Computed values

1. Hg$_{6}$SeTe$_{5}$ [No. 156], strained +2.4% in shear between [1$\bar{1}$00] and [0001]: LDA E(ε) − E(0) 0.731 meV/atom, shear stress σ$_{s}$ 0.296 GPa
2. Rb2KFeF6 [Fm-3m]: PBE+U lattice parameter a 9.031 Å [measured: a = 8.867 Å (cubic elpasolite)]
3. rock-salt tin monoselenide: MACE-MPA-0 (machine-learned potential) bulk modulus B$_{0}$ 48 GPa [measured: SnSe (alpha-SnSe, GeS type, orthorhombic Pnma): bulk modulus = 31.1 GPa (synchrotron powder XRD in DAC)]
4. ordered Ta$_{0.2}$Nb$_{0.8}$N [No. 12]: revPBE near-Fermi-level density of states (DOS, window half-width ≈ 0.2 eV) 0.406 states/eV per atom
5. SnSi3Ge4 [Pmm2]: GGA-PBE calculated electronic band gap 0.27 eV
6. TiSnO4 [Pnc2], -2.4% uniaxial strain along [010]: HSE03 calculated electronic band gap 4.13 eV
7. ReO3-type tungsten(VI) oxide, ε_[001] = -1.5%, uniaxial: GW (G₀W₀@PBE) calculated direct band gap 2.058 eV [measured: unstrained WO3 (P21/c): smallest direct gap = 3.5 eV (direct optical gap, photoelectrochemical)]
8. Ag$_{3}$LiCl$_{2}$Br$_{2}$ [No. 99]: GFN1-xTB (tight binding) reciprocal of the direction-averaged inverse hole effective mass 0.642 m_e